Calculated properties

Within GGA-PBEsol, FeGeSi (Fmmm, orthorhombic) (ε_biax = +1.5% in the (001) plane) is found to have a lattice constant a of 4.859 Å, a lattice constant b of 8.114 Å, a lattice constant c of 8.013 Å, a density of 6.584 g/cm³, a mean distance to the nearest neighbour of 2.458 Å and a shortest distance from Ge to its first shell of neighbours of 2.465 Å.
Sn2Ge3 (R-3m) (+0.8% biaxial strain in the (0001) plane) was studied in GGA-PBE, where its lattice constant a equals 4.369 Å, its lattice constant c equals 52.91 Å, its density equals 5.188 g/cm³, its mean distance to the nearest neighbour equals 2.609 Å, its shortest distance from Sn to its first shell of neighbours equals 2.680 Å and its longest distance from Sn to its first shell of neighbours equals 2.882 Å.
Ni3Au (Pm-3m) was studied in GGA-PBEsol, where its lattice constant a equals 3.639 Å, its density equals 12.86 g/cm³ and its mean distance to the nearest neighbour equals 2.573 Å.
Within GGA-PBEsol, La2GaAlO6 (P4/mmm) (at 5 GPa) is found to have a lattice constant a of 3.792 Å, a lattice constant c of 7.584 Å, a density of 7.166 g/cm³, a mean distance to the nearest neighbour of 2.035 Å, a shortest distance from La to its first shell of neighbours of 2.668 Å and a longest distance from La to its first shell of neighbours of 2.695 Å.
Within r²SCAN, PbIn2ZrO6 (R32, rhombohedral) is found to have a lattice constant a of 5.794 Å, a lattice constant c of 14.02 Å, a density of 7.630 g/cm³, a mean distance to the nearest neighbour of 2.090 Å, a shortest distance from Pb to its first shell of neighbours of 2.377 Å and a longest distance from Pb to its first shell of neighbours of 2.377 Å.
Within GGA-PBEsol, NbW2Mo (Pmmm, orthorhombic) is found to have a lattice constant a of 3.173 Å, a lattice constant b of 4.474 Å, a lattice constant c of 4.504 Å, a density of 14.45 g/cm³, a mean distance to the nearest neighbour of 2.743 Å and a shortest distance from W to its first shell of neighbours of 2.743 Å.
Within GGA-PBE, ZrSiO4 (R-3m) (at 8 GPa) is found to have a lattice constant a of 5.354 Å, a lattice constant c of 30.74 Å, a density of 2.393 g/cm³, a mean distance to the nearest neighbour of 1.722 Å and a mean distance from the Zr site to its 4 nearest neighbours of 1.901 Å. Experimentally, ZrSiO4 (phase not stated) at ambient pressure has a density of 4.6 g/cm³ (tetragonal).
Within GGA-PBE, Fe (I4/mmm) is found to have a lattice constant a of 2.417 Å, a lattice constant c of 3.684 Å, a density of 8.614 g/cm³ and a mean distance to the nearest neighbour of 2.417 Å. As measured, Fe (α, Im-3m) has a density of 7.87 g/cm³.
hcp Mg (ε_biax = -2% in the (0001) plane) was studied in GGA-PBEsol, where its lattice constant a equals 3.124 Å, its lattice constant c equals 5.167 Å, its density equals 1.848 g/cm³, its mean distance to the nearest neighbour equals 3.124 Å, its shortest distance from Mg to its first shell of neighbours equals 3.124 Å and its longest distance from Mg to its first shell of neighbours equals 3.151 Å. As measured, unstrained Mg (hcp, P63/mmc) has a = 3.209, c = 5.213 Å (293 K). As measured, unstrained Mg (hex, P63/mmc) has a density of 1.74 g/cm³.
Ti2ZrMoSi4 (Pm, monoclinic) (ε_[100] = +2.4%, uniaxial) was studied in GGA-PBE, where its lattice constant a equals 5.181 Å, its lattice constant b equals 3.679 Å, its lattice constant c equals 6.543 Å, its density equals 5.264 g/cm³, its mean distance to the nearest neighbour equals 2.514 Å and its shortest distance from Si to its first shell of neighbours equals 2.409 Å.
Within rev-vdW-DF2, TiSnS2Se2 (P3m1, trigonal) is found to have a lattice constant a of 3.630 Å, a lattice constant c of 11.88 Å, a density of 4.762 g/cm³ and a mean distance to the nearest neighbour of 2.559 Å.
Within GGA-PBE, Lu2TaNbO8 (P2, monoclinic) (ε_[100] = -2.25%, uniaxial) is found to have a lattice constant a of 4.986 Å, a lattice constant b of 5.792 Å, a lattice constant c of 5.281 Å, a density of 8.201 g/cm³, a mean distance to the nearest neighbour of 1.976 Å and a shortest distance from Lu to its first shell of neighbours of 2.190 Å.
Within r²SCAN, Ag2V3S6Te (P-62m) (-1.2% uniaxial strain along [1-100]) is found to have a lattice constant a of 5.485 Å, a lattice constant c of 8.056 Å, a density of 5.408 g/cm³, a mean distance to the nearest neighbour of 2.395 Å, a shortest distance from Te to its first shell of neighbours of 2.637 Å and a longest distance from Te to its first shell of neighbours of 2.637 Å. As measured, unstrained Ag2V3S6Te (P-62m) has a = 5.535, c = 8.025 Å (293 K, X-ray diffraction).
Within GGA-PBE, ordered Hf0.2Ti0.8N (Immm, orthorhombic) (4 GPa) is found to have a lattice constant a of 3.038 Å, a lattice constant b of 4.301 Å, a lattice constant c of 15.20 Å, a density of 7.358 g/cm³, a mean distance to the nearest neighbour of 2.123 Å and a shortest distance from N to its first shell of neighbours of 2.107 Å.
W2Mo (Cmme, orthorhombic) (ε_biax = +2.4% in the (001) plane) was studied in r²SCAN, where its lattice constant a equals 3.244 Å, its lattice constant b equals 4.600 Å, its lattice constant c equals 13.14 Å, its density equals 15.71 g/cm³, its mean distance to the nearest neighbour equals 2.722 Å and its shortest distance from W to its first shell of neighbours equals 2.721 Å.
rock-salt AgCl (Fm-3m) was studied in GGA-PBEsol, where its lattice constant a equals 5.445 Å, its density equals 5.898 g/cm³, its mean distance to the nearest neighbour equals 2.722 Å and its shortest distance from Ag to another atom equals 2.722 Å. Measurements on AgCl (Fm-3m) find a = 5.55 Å (cubic) and a density of 5.56 g/cm³ (single crystal, 293 K).
Within PBE+D3(BJ), Fe2Ta4S5Se5 (Cm, monoclinic) (non-spin-polarized) is found to have a lattice constant a of 12.47 Å, a lattice constant b of 3.297 Å, a lattice constant c of 15.40 Å, a density of 7.293 g/cm³ and a mean distance to the nearest neighbour of 2.381 Å.
Within GGA-PBEsol, α-Ta2C is found to have a lattice constant a of 3.098 Å, a lattice constant c of 4.924 Å, a density of 15.17 g/cm³, a mean distance to the nearest neighbour of 2.180 Å, a shortest distance from Ta to its first shell of neighbours of 2.180 Å and a longest distance from Ta to its first shell of neighbours of 2.180 Å. Experimentally, it has a = 3.104, c = 4.941 Å (Mo2C type, pseudohexagonal) and a density of 15 g/cm³.
Within GGA-PBEsol, ordered PbS0.2Te0.8 (I4/mmm, tetragonal) is found to have a lattice constant a of 4.495 Å, a lattice constant c of 31.66 Å, a density of 8.194 g/cm³, a mean distance to the nearest neighbour of 3.101 Å, a shortest distance from Pb to its first shell of neighbours of 2.931 Å and a longest distance from Pb to its first shell of neighbours of 3.302 Å.
ordered Hf0.5Zr0.5N (P4/mmm, tetragonal) (ε_biax = +0.8% in the (001) plane) was studied in GGA-PBEsol, where its lattice constant a equals 3.227 Å, its lattice constant c equals 4.507 Å, its density equals 10.54 g/cm³, its mean distance to the nearest neighbour equals 2.253 Å, its shortest distance from N to its first shell of neighbours equals 2.253 Å and its longest distance from N to its first shell of neighbours equals 2.282 Å.
Within GGA-PBEsol, Sr2HfTiO6 (P4mm, tetragonal) (ε_biax = +4.5% in the (001) plane) is found to have a lattice constant a of 5.878 Å, a lattice constant c of 3.983 Å, a density of 6.005 g/cm³, a mean distance to the nearest neighbour of 2.120 Å, a shortest distance from Sr to its first shell of neighbours of 2.751 Å and a longest distance from Sr to its first shell of neighbours of 3.013 Å.
Mn3FePd3Ni (Imm2) (-3% uniaxial strain along [100]) was studied in GGA-PBEsol (remark: not the ground state), where its lattice constant a equals 3.807 Å, its lattice constant b equals 3.926 Å, its lattice constant c equals 14.27 Å, its density equals 9.319 g/cm³, its mean distance to the nearest neighbour equals 2.584 Å and its shortest distance from Mn to its first shell of neighbours equals 2.554 Å.
Sr2CuB2O6 (R-3m, rhombohedral) (12 GPa) was studied in GGA-PBE, where its lattice constant a equals 5.117 Å, its lattice constant c equals 15.36 Å, its density equals 5.099 g/cm³, its mean distance to the nearest neighbour equals 1.657 Å and its mean distance from the Sr site to its 16 nearest neighbours equals 2.833 Å.
MgPb (Pmma, orthorhombic) (ε_[010] = -1%, uniaxial) was studied in GGA-PBEsol, where its lattice constant a equals 5.362 Å, its lattice constant b equals 3.504 Å, its lattice constant c equals 5.364 Å, its density equals 7.629 g/cm³, its mean distance to the nearest neighbour equals 3.198 Å and its shortest distance from Mg to its first shell of neighbours equals 3.198 Å.